We ran DFT (PBEsol) on monoclinic FeCoPd$_4$Cu$_{10}$ [C2/m, no. 12] (using the FeCoPd$_4$Ni$_{10}$ cell parameters) and found that its near-Fermi-level density of states (DOS, window half-width ≈ 0.4 eV) is 0.653 states/eV per atom, its electron spin polarization in an energy window around E$_F$ is -40.10 % and its highest spin moment of any atom is 2.633 μB. We ran DFT (PBEsol) on rhombohedral CeIr$_3$ [R$\bar{3}$m, no. 166] (uniaxial [11$\bar{2}$0] strain of +0.8%) and found that its near-Fermi-level density of states (DOS, window half-width ≈ 0.4 eV) is 1.510 states/eV per atom, its energy relative to the unstrained structure is 0.461 meV atom⁻¹ and its tension-positive uniaxial stress is 0.722 GPa. When Ba2Mg4Au2ZnCd [P4mm] is calculated with v2-sregTM (remark: doubtful), the near-Fermi-level density of states (DOS, window half-width ≈ 0.4 eV) is 0.590 states/eV per atom. In experiments on Ba3CoNb2O9 (P-3m1), the ordered moment is 0.97 μB (for Co, 0.24 K, neutron powder diffraction). We ran AM05 on triple perovskite Ba$_3$CoNb$_2$O$_9$ and found that its near-Fermi-level density of states (DOS, window half-width ≈ 0.4 eV) is 0.223 states/eV per atom, its electron spin polarization in an energy window around E$_F$ is -96.70 % and its highest spin moment of any atom is 2.541 μB. We ran r2SCAN meta-GGA on tetragonal Pd$_9$AgBi$_2$ [P4/mmm, no. 123] and found that its near-Fermi-level density of states (DOS, window half-width ≈ 0.4 eV) is 0.604 states/eV per atom. When hexagonal ScCo$_2$C [P6$_2$22, no. 180] (uniaxial [1$\bar{1}$00] strain of -1.2%) is calculated with r2SCAN meta-GGA, the near-Fermi-level density of states (DOS, window half-width ≈ 0.4 eV) is 0.816 states/eV per atom, the energy relative to the unstrained structure is 1.176 meV atom⁻¹ and the tension-positive uniaxial stress is -2.904 GPa. When AgCu2O4 [Imma] (-0.5% biaxial strain in the (010) plane) is calculated with DFT (PBEsol), the near-Fermi-level density of states (DOS, window half-width ≈ 0.4 eV) is 0.465 states/eV per atom, the energy relative to the unstrained structure is 0.398 meV atom⁻¹ and the average of the two in-plane principal stresses (tension taken as positive) is -0.654 GPa. We ran r2SCAN+D3(BJ) on rhombohedral Zr$_3$TaNb$_8$ [R3m, no. 160] and found that its near-Fermi-level density of states (DOS, window half-width ≈ 0.4 eV) is 1.417 states/eV per atom. When trigonal NbW$_3$SSe$_7$ [P3m1, no. 156] (1.5 GPa) is calculated with optB88-vdW, the near-Fermi-level density of states (DOS, window half-width ≈ 0.4 eV) is 0.228 states/eV per atom. When rhombohedral FeCu$_2$Al$_4$ [R$\bar{3}$m, no. 166] (R$\bar{3}$m ordered phase, 100% dissimilar pairs) is calculated with r2SCAN meta-GGA (remark: doubtful: the average over energy may be far from the value at the Fermi level itself, and can even change the other way), the near-Fermi-level density of states (DOS, window half-width ≈ 0.4 eV) is 0.344 states/eV per atom. When rhombohedral CoPtAl$_2$ [R3, no. 146] is calculated with DFT-LDA, the near-Fermi-level density of states (DOS, window half-width ≈ 0.4 eV) is 0.670 states/eV per atom. We ran DFT (PBEsol) on Y5ScNi2Zn4 [C2/m] (+2% biaxial strain in the (001) plane) and found that its near-Fermi-level density of states (DOS, window half-width ≈ 0.4 eV) is 0.724 states/eV per atom, its energy relative to the unstrained structure is 6.523 meV atom⁻¹ and its average of the two in-plane principal stresses (tension taken as positive) is 2.604 GPa. When orthorhombic Ti$_5$TaRu$_6$ [Cmmm, no. 65] (using the Ti$_5$TaCo$_6$ cell parameters) is calculated with BEEF-vdW, the near-Fermi-level density of states (DOS, window half-width ≈ 0.4 eV) is 0.433 states/eV per atom. When Nb4Ag3Au5 [I4mm] is calculated with MS0, the near-Fermi-level density of states (DOS, window half-width ≈ 0.4 eV) is 0.468 states/eV per atom. We ran DFT (PBEsol) on Mg3W2N6 [I4/mmm] and found that its near-Fermi-level density of states (DOS, window half-width ≈ 0.4 eV) is 0.078 states/eV per atom. We ran HISS+SOC on monoclinic Ag$_2$CuSn$_9$ [C2/m, no. 12] and found that its near-Fermi-level density of states (DOS, window half-width ≈ 0.4 eV) is 0.367 states/eV per atom. When cubic NiPt$_3$Si$_8$ [Pm$\bar{3}$m, no. 221] ((110)-plane biaxial strain: -1.2%) is calculated with r2SCAN meta-GGA, the near-Fermi-level density of states (DOS, window half-width ≈ 0.4 eV) is 0.262 states/eV per atom and the average of the two in-plane principal stresses (tension taken as positive) is -1.611 GPa. When Ba6NiAu [P-31c] (+1.5% shear strain between [1-100] and [0001]) is calculated with DFT (PBEsol), the near-Fermi-level density of states (DOS, window half-width ≈ 0.4 eV) is 0.920 states/eV per atom, the energy relative to the unstrained structure is 0.267 meV atom⁻¹ and the shear stress is 0.122 GPa. We ran DFT-LDA on orthorhombic WTi$_2$IrO$_8$ [Cmm2, no. 35] and found that its near-Fermi-level density of states (DOS, window half-width ≈ 0.4 eV) is 0.242 states/eV per atom. In experiments on CrPt (CuAuI type, P4/mmm), the ordered moment is 2.24 μB (for Cr, 300 K, atomically ordered). We ran PBEsol+SOC on tetragonal CrPt [P4/mmm, no. 123] and found that its near-Fermi-level density of states (DOS, window half-width ≈ 0.4 eV) is 0.929 states/eV per atom, its highest spin moment of any atom is 1.865 μB and its maximum absolute site-resolved orbital moment m$_{orb}$ is 0.011 μB. We ran r2SCAN meta-GGA on trigonal WMoCo$_8$Al$_2$ [P3m1, no. 156] and found that its near-Fermi-level density of states (DOS, window half-width ≈ 0.4 eV) is 0.941 states/eV per atom, its electron spin polarization in an energy window around E$_F$ is -41.14 % and its highest spin moment of any atom is 1.853 μB. When triclinic C$_4$N$_5$S$_3$ [P$\bar{1}$, no. 2] (uniaxial [010] strain of +2%) is calculated with r2SCAN+D3(BJ), the near-Fermi-level density of states (DOS, window half-width ≈ 0.4 eV) is 0.182 states/eV per atom. We ran DFT (PBEsol) on tetragonal Ta$_2$MnCuPt$_{12}$ [I4/mmm, no. 139] (+1% (001) biaxial strain, out-of-plane dimension fixed) and found that its near-Fermi-level density of states (DOS, window half-width ≈ 0.4 eV) is 0.633 states/eV per atom, its electron spin polarization in an energy window around E$_F$ is 10.55 %, its highest spin moment of any atom is 3.893 μB, its energy relative to the unstrained structure is 5.057 meV atom⁻¹ and its average of the two in-plane principal stresses (tension taken as positive) is 5.471 GPa. When trigonal Ca$_3$Nb$_2$TiO$_9$ [P$\bar{3}$m1, no. 164] is calculated with r2SCAN meta-GGA, the near-Fermi-level density of states (DOS, window half-width ≈ 0.4 eV) is 0.218 states/eV per atom.